First-principles data

## SrAlSbTe4 (space group Ama2, No. 40)
the learned potential PET-MAD, at its own relaxed structure and not DFT's results
volume after relaxation with a machine learning potential: 36.44 Å³/atom
ML-potential energy of formation for structures optimised with the same potential: -0.800 eV per atom
machine-learned force field energy above the hull of competing phases at MLFF-optimised geometries: 70 meV per atom

## Cs2PtIrO6 (space group P-3m1, No. 164)
the learned potential PET-MAD, at its own relaxed structure and not DFT's results
volume after relaxation with a machine learning potential: 18.58 Å³/atom
ML-potential energy of formation for structures optimised with the same potential: -1.070 eV per atom
machine-learned force field energy above the hull of competing phases at MLFF-optimised geometries: 4 meV per atom

## Ba2Ni2PN (space group Pnma)
the learned potential PET-OMATPES, at its own relaxed structure and not DFT's results
volume after relaxation with a machine learning potential: 19.82 Å³/atom
ML-potential energy of formation for structures optimised with the same potential: -0.673 eV per atom
machine-learned force field energy above the hull of competing phases at MLFF-optimised geometries: 139 meV per atom

## FeVO4 (space group I4_1md, No. 109)
the learned potential PET-OMATPES, at its own relaxed structure and not DFT's results
volume after relaxation with a machine learning potential: 9.33 Å³/atom
ML-potential energy of formation for structures optimised with the same potential: -2.074 eV per atom
machine-learned force field energy above the hull of competing phases at MLFF-optimised geometries: -50 meV per atom
expt.: FeVO4 (P-1): formation enthalpy -277.72 kcal/mol (298 K); FeVO4 (Cmcm): volume 11.86 Å³/atom (diffraction)